Calculated properties

| Compound | Symmetry | System | Functional | Remark | Result | experiment |
|---|---|---|---|---|---|---|
| vertical MoSi2N4/Sb2Te2Se heterostructure of monolayers | - | - | r2SCAN+rVV10 with HSE06 band edges | - | electron barrier from the lower sheet into the upper 0.802 eV | - |
| vertical Bi2Te3/CdI2 heterostructure of monolayers | - | - | HSE06 with r2SCAN's spin-orbit shift | - | calculated lower sheet's gap 3.12 eV | - |
| tetragonal Co6GaGe | No. 123 | double counting: fixed, kelvin: 600 | r2SCAN+DMFT at 600 K with a fixed double counting | - | magnetic ions' share of the states at the poorer edge of the gap by DMFT, taken as 0 if there is no gap or a wide band sets it 0.00 % | - |
| film of TeO3(0001) on WSe2(0001) | - | - | r2SCAN+rVV10 | - | work of separation 0.638 J/m²; shortest distance across 1.68 Å; interface dipole 3.05 eV | - |
| film of Ho2O2Se(01-11) on TlF3(010) | - | - | r2SCAN+rVV10 | - | work of separation 1.62 J/m²; shortest distance across 2.14 Å; interface dipole -1.97 eV | - |
| IrSi on SiGe(110) | - | - | r²SCAN | - | interface energy 1.14 J/m² | - |
| film of Pt5Se4(001) on LaCuO3(10-14) | - | - | r2SCAN+rVV10 | - | work of separation 1.07 J/m²; shortest distance across 1.74 Å; contact potential -0.830 eV | - |
| film of V(100) on Mg2NF(001) | - | - | r2SCAN+rVV10 | - | shortest distance across 1.99 Å; interface dipole 2.25 eV | - |
| t-HfO2(001)/cubic GeTe(110), fit 2 | - | - | r2SCAN+rVV10 with HSE06 band edges | - | valence offset (film less substrate) -4.45 eV; conduction offset (film less substrate) 1.57 eV | - |
| (311) spinel ZnGa2O4 surface | No. 227 | - | r²SCAN | may be polar | surface energy 1.56 J/m2 | - |
| Pm-3m YMg(100) on P4/nmm Ba2OTe(001) | - | - | r2SCAN+rVV10 | this method failed a lab check: work of separation | work of separation 0.583 J/m² | - |
| film of TbMg(100) on IrP3(100) | - | - | r2SCAN+rVV10 | - | shortest distance across 2.55 Å; interface dipole -2.46 eV | - |
| ThSiO4(110)/ZnO(10-10) | - | - | r2SCAN+rVV10 with HSE06 band edges | - | valence offset (film less substrate) -1.33 eV; conduction offset (film less substrate) 2.95 eV | - |
| GdSi/Si(110), with Se segregated at the interface | - | - | r2SCAN with HSE06 band edges | this method failed a lab check: a barrier's change on adding atoms; 4f levels left out | electron barrier 0.460 eV; hole barrier 0.659 eV | - |
| Cu(100)/Sc2O2S(0001) contact | - | - | r2SCAN+rVV10 with HSE06 band edges | this method failed a lab check: a barrier's change between two metals on one substrate | electron barrier 0.979 eV; hole barrier 2.26 eV | - |
| In0.125Ga0.875Sb/Al0.3125Ga0.6875As0.375Sb0.625 on InAs(001) | - | - | HSE06 with spin–orbit coupling | - | electron barrier from the first layer into the second 0.0246 eV; hole barrier from the first layer into the second 0.298 eV; calculated first layer's gap 0.468 eV; calculated second layer's gap 0.790 eV | - |
| film of CaCO3(10-14) on GaPO4(0001) | - | - | r2SCAN+rVV10 | - | shortest distance across 1.81 Å; interface dipole -1.49 eV | - |
| tetragonal CuGa3As2Te2 | No. 115 | - | r2SCAN with spin-orbit coupling | - | inversion energy by r2SCAN (negative if inverted) 0.35 eV | - |
| orthorhombic NaCdAlF6 | No. 62 | - | r²SCAN | - | electronic permittivity by r2SCAN 2.06 | - |
| monoclinic Sr2YNbO6 | No. 14 | - | r²SCAN | - | volume 14.1 Å³/atom | volume 14.05 Å³/atom (293 K, diffraction) |
| PbS(111)/Ba2ZnBi2(011) | - | - | r2SCAN+rVV10 with HSE06 band edges | - | valence offset (film less substrate) -0.713 eV; conduction offset (film less substrate) -0.301 eV | - |
| (100) orthorhombic La3Ga2Al9 surface | No. 71 | - | r²SCAN | - | surface energy 0.97 J/m2 | - |
| Al(110)/LaVO4(001) contact | - | - | r2SCAN+rVV10 with HSE06 band edges | this method failed a lab check: a barrier's change between two metals on one substrate | electron barrier 0.615 eV; hole barrier 4.50 eV | - |
| Cu3Au(111)/HfSiO4(100) | - | - | r2SCAN+rVV10 with HSE06 band edges | - | electron barrier 2.75 eV | - |